Computed values

formula & space group & method & ΔE$_f$ [eV/atom] & lab value \\
\hline
NaMgF3 & Pnma & HSE & -3.4 & formation enthalpy = -1702 kJ/mol (powder, 298 K, precipitation calorimetry) \\
CsCl-type ScCu & - & RPBE & -0.3 & - \\